Compound, Symmetry, Case, expt., Theory, Remark, Computed band gap [eV]
intermetallic YbCoIn2, "Cmcm, No. 63", -, -, r2SCAN, -, 0.00
perovskite manganese metatitanate, -, -, -, HSE06, not the ground state, 2.50
B20 chromium monogermanide, -, "+1.5% [111] uniaxial strain, lateral dimensions fixed", -, HSE06, -, 0.00
Sc4CoAg2Ga, R-3m, on the lattice of Sc4CoCu2Ga, -, HSE06, -, 0.00
1T-platinum ditelluride, -, -, "PtTe2 (1T monolayer, P-3m1): band gap 0.51 eV (monolayer, film, scanning tunneling spectroscopy)", OFR2, -, 0.00
C2H6Cl5TaTe, Cmc21, at 1 GPa, -, HSE06+D3(BJ), -, 2.65
strontium tungsten oxide (SrWO4), "I4_1/amd, No. 141", with the lattice vectors of BaWO4, -, evGW0@PBEsol, -, 7.17
Sc2RuAu, Fm-3m, -, -, PBEsol+DMFT, -, 0.00
tin bismuth niobium oxide (Sn2BiNbO6), "R3, No. 146", -, -, HSE06, -, 2.61
scheelite-type barium tungsten oxide, "I4_1/a, No. 88", biaxially strained by -0.75% in the (001) plane, -, HSE06@PBE, -, 6.49
In2Ga2BAs5, Cm, -, -, OFR2, -, 0.22
Cr2SbTe6, P-31m, -, -, HSEsol, -, 0.00
Rh7Tl, Fm-3m, -, -, r2SCAN, -, 0.00
hafnium thallium nitride (Hf5Tl2N3), "R-3m, No. 166", -, -, SOGGA, -, 0.00
C6H14O5, "C2, No. 5", at 3 gigapascals, -, HSE06+D3, -, 7.69
phenanthrene (C14H10), -, -, -, LDA, -, 2.77
intermetallic Zr5Ga6, "Cmmm, No. 65", -, -, r2SCAN, -, 0.00
FeCo2Ni, P4/mmm, -, -, r2SCAN-L, -, 0.00
AlSiO3, P-31m, +1.5% biaxial strain in the (0001) plane, -, GW (G0W0@r2SCAN), -, 7.97
intermetallic PdNiCu3, "C2/c, No. 15", -, -, HSE12, -, 0.00
TiSn2S4Se2, "C2/m, No. 12", -, -, HSE06, -, 0.80
intermetallic HfNiGa, "P-62m, No. 189", -, -, HSE06, -, 0.00
C6H16Cu2N2O12, P-1, -, -, r2SCAN+D3(BJ), -, 0.50
cesium lithium zirconium fluoride (CsLiZrF6), "P312, No. 149", biaxially strained by +1.5% in the (0001) plane, -, evGW0@r2SCAN, -, 11.10
intermetallic MgPt2Ni, "P4/mmm, No. 123", NM calculation, -, r2SCAN, -, 0.00
In2Si7, P-31m, -, -, r2SCAN, -, 0.00
CaTiP2O8, C2/m, +1.2% biaxial strain in the (100) plane, -, WC, -, 2.39
Y4AsSb2Se, P2/m, -, -, HSE06, -, 0.00
Mo4S3SeTe4, "P3m1, No. 156", biaxially strained by +3% in the (0001) plane, -, LDA, -, 0.00
A15 Cr3Rh, -, biaxially strained by -1% in the (001) plane, "unstrained Cr3Rh (A15, Pm-3n): band gap 0 eV (a metal, no gap)", HSE06, -, 0.00
HfZr4Se5Te5, "P3m1, No. 156", uniaxial [1-100] strain of +3%, -, r2SCAN+rVV10, -, 0.00
intermetallic VRu2Ga, "Pm-3m, No. 221", -, -, PBEsol, -, 0.00